HfTiO4 (P-4m2) by LAK → calculated Eg (direct) 2.980 eV
Hf1 Mo1 N2 (P3̄m1, trigonal) by PET-OMAD-S (machine-learned potential) → modulus of rigidity (Hill average) 153.3 GPa, Young's modulus (Voigt–Reuss–Hill average) 389.7 GPa, C11 419.3 GPa, C12 147.2 GPa, C13 226.3 GPa, C33 594.0 GPa
In3GaSe2S2 (P3m1), -4.5% biaxial strain in the (0001) plane, other dimensions held by PET-OMAD-S+D3(BJ) (machine-learned potential) → E_strain 37.60 meV atom⁻¹, half-trace of the in-plane stress tensor (compression negative) -5.897 GPa
cubic perovskite SZO by DFT (PBE) → cell length a 4.173 Å, mass density 5.185 g cm⁻³, average nearest-neighbor distance 2.259 Å, minimum first-shell distance around O 2.086 Å, d_max from O to its first coordination shell 2.086 Å [experiment: a = 4.154 Å (cubic perovskite), density = 5.48 g/cm³ (cubic, theoretical density)]
antiperovskite Sc₃AlC by DFT (PBE) → aggregate compressional wave velocity VP 8.213 km/s, isotropic aggregate VS 5.152 km/s, Debye characteristic temperature from elastic data 640.9 K
Ag2 In2 Se1 Te3 (C2, monoclinic) by DFT (PBE) (remark: doubtful: it includes the strain energy of another functional's geometry) → formation energy per atom -0.30 eV atom⁻¹
ordered WS₀.₅Se₁.₅ (Pmn2₁, orthorhombic), biaxially strained by -2.25% in the (001) plane by PBE0@PBE → calculated Eg (direct) 2.137 eV
In2AlP2As (P3m1), on the lattice of Ga2AlP2As by DFT (PBE) → hole conductivity effective mass (directional harmonic mean) 0.223 mₑ, modulus of rigidity (Hill average) 30.05 GPa, Young's modulus (Voigt–Reuss–Hill average) 82.98 GPa, C11 163.4 GPa, C12 95.02 GPa
Al1 In2 P2 Sb1 (Imm2, orthorhombic), ε_[001] = +2%, uniaxial by SCAN → effective mass of electrons 0.08 mₑ
InS (indium monosulfide) (P6₃/mmc, hexagonal) by PET-OMat-S+D3(BJ) (machine-learned potential) → mean atomic volume 26.3 Å³ per atom [experiment: InS (Pnnm): volume = 23.29 Å³/atom (diffraction)]
C2 Ge2 Pb1 Si3 (Pm, monoclinic), +2% uniaxial deformation along [001], cell otherwise fixed by DFT (PBE) → electronic DOS in a window of about ±0.4 eV centered on the Fermi energy 0.205 states/eV per atom
Ni1 Pd2 Pt1 Si4 (Pm, monoclinic) by SevenNet-0 (machine-learned potential) → modulus of rigidity (Hill average) 32.61 GPa, Young's modulus (Voigt–Reuss–Hill average) 91.04 GPa, ν_VRH 0.396, aggregate compressional wave velocity VP 4.768 km/s, isotropic aggregate VS 1.981 km/s, Debye characteristic temperature from elastic data 273.9 K